Calculated properties

At the revPBE+D3 level, Ce2O3 (P-3m1) shows a local spin moment on Ce of 0.81 μ_B.

At the r2SCANh level, CeCo3B2 (P6/mmm) shows a local spin moment on Ce of 0.66 μ_B and a local spin moment on Co of 1.15 μ_B.

At the r2SCAN+D4 level, orthorhombic CeTe₃ (Cmcm) shows a local spin moment on Ce of 0.95 μ_B.

At the r2SCAN+rVV10 level, cubic CeIn₃ (Pm-3m) shows a local spin moment on Ce of 0.93 μ_B. When it is measured, the ordered moment is 0.6 μB (for Ce, neutron scattering).

According to revPBE, cubic CeS (Fm-3m) has a local spin moment on Ce of 0.62 μ_B. As measured, it has an ordered moment of 0.57 μB (cubic, for Ce, 4.2 K).

According to rVV10, filled skutterudite CeFe4P12 (Im-3) has a local spin moment on Ce of 0.00 μ_B.

According to PBE0, skutterudite CeRu₄Sb₁₂ has a local spin moment on Ce of 1.03 μ_B.

According to optB86b-vdW, monoclinic CeMoO₄Cl (Pc) has a local spin moment on Ce of 0.68 μ_B and a local spin moment on Mo of 0.06 μ_B.

According to HSEsol, hexagonal Ce₇Ni₃ (P6₃mc) has a local spin moment on Ce of 1.02 μ_B.

At the revTPSS level, C15 Laves phase CeIr₂ shows a local spin moment on Ce of 0.00 μ_B.

According to HSE06+D3, tetragonal CeCu₂Si₂ (I4/mmm) has a local spin moment on Ce of 0.95 μ_B. In experiments on CeCu2Si2 (I4/mmm), the ordered moment is 0.1 μB (ThCr2Si2 type, for Ce, A-type, slight Si excess, spin-density wave, approximate).

According to HSEsol, monoclinic Tl₂CeP₂S₇ (P2₁/c) has a local spin moment on Ce of 0.98 μ_B.

At the vdW-DF3-opt2 level, orthorhombic CePt (Cmcm) shows a local spin moment on Ce of 0.55 μ_B.

According to DFT (r2SCAN), C15 CeAl₂ has a local spin moment on Ce of 0.95 μ_B. As measured, CeAl2 (Fd-3m) has an ordered moment of 0.89 μB (for Ce, maximum value in modulated-moment structure).

At the r2SCAN+D3 level, Ce3Al (P63/mmc) shows a local spin moment on Ce of 0.73 μ_B.

According to DFT (r2SCAN), hexagonal CeNi₂Al₃ (P6/mmm) has a local spin moment on Ce of 0.67 μ_B.

At the revPBE level, orthorhombic CeNiC₂ (Amm2) shows a local spin moment on Ce of 0.48 μ_B. In the lab, CeNiC2 (Amm2) shows an ordered moment of 0.25 μB (orthorhombic CeNiC2 type, for Ce, neutron diffraction).

At the HSE06+D3 level, orthorhombic CeSi (Pnma) shows a local spin moment on Ce of 1.12 μ_B.

At the revPBE+D3 level, orthorhombic CeRhAs (Pnma) shows a local spin moment on Ce of 0.00 μ_B.

At the r2SCAN+rVV10 level, tetragonal CeC₂ shows a local spin moment on Ce of 0.69 μ_B. Measurements on CeC2 (I4/mmm) find an ordered moment of 1.74 μB (for Ce, 5 K, neutron powder diffraction).

At the DFT (r2SCAN) level, C15 CePt₂ shows a local spin moment on Ce of 1.01 μ_B.

According to DFT (r2SCAN), CeN (Fm-3m) has a local spin moment on Ce of 0.59 μ_B.

At the DFT (LDA) level, skutterudite CeOs₄P₁₂ shows a local spin moment on Ce of 0.00 μ_B.

According to DFT-PBE, tetragonal CeRu₂Si₂ (I4/mmm) has a local spin moment on Ce of 0.45 μ_B.